According to r2SCAN meta-GGA, PtPd3Li4 (space group P-6m2, #187) has a modulus of elasticity in shear of 40 GPa and a Young's modulus (Y) of 106 GPa.
At the r2SCAN meta-GGA level, Sc4CaO6 (space group Cmcm, #63) shows a modulus of elasticity in shear of 83 GPa and a Young's modulus (Y) of 213 GPa.
According to r2SCAN meta-GGA, AlBeAsTe (space group Pmn21, #31) has a modulus of elasticity in shear of 43 GPa and a Young's modulus (Y) of 107 GPa.
At the r²SCAN+rVV10 level, SnS (space group R3m) shows a modulus of elasticity in shear of 23 GPa and a Young's modulus (Y) of 57 GPa. Experimentally, SnS (Pnma) has a shear modulus of 23.1 GPa (at room temperature, from the speeds of sound, on a sintered polycrystal) and a Young's modulus of 39.6 GPa (ultrasonic pulse echo).
According to r2SCAN meta-GGA, FeNi2B3 (space group Cmcm) has a modulus of elasticity in shear of 144 GPa and a Young's modulus (Y) of 365 GPa.
According to r2SCAN meta-GGA, Pd2Rh2Ba5Ge4H5F (space group I-4m2, #119) has a modulus of elasticity in shear of 16 GPa and a Young's modulus (Y) of 44 GPa.
According to r²SCAN+rVV10, AlGaTe5 (space group Cm, #8) has a modulus of elasticity in shear of 14 GPa and a Young's modulus (Y) of 34 GPa.
According to r2SCAN meta-GGA, NaGeB6 (space group Imma, #74) has a modulus of elasticity in shear of 144 GPa and a Young's modulus (Y) of 326 GPa.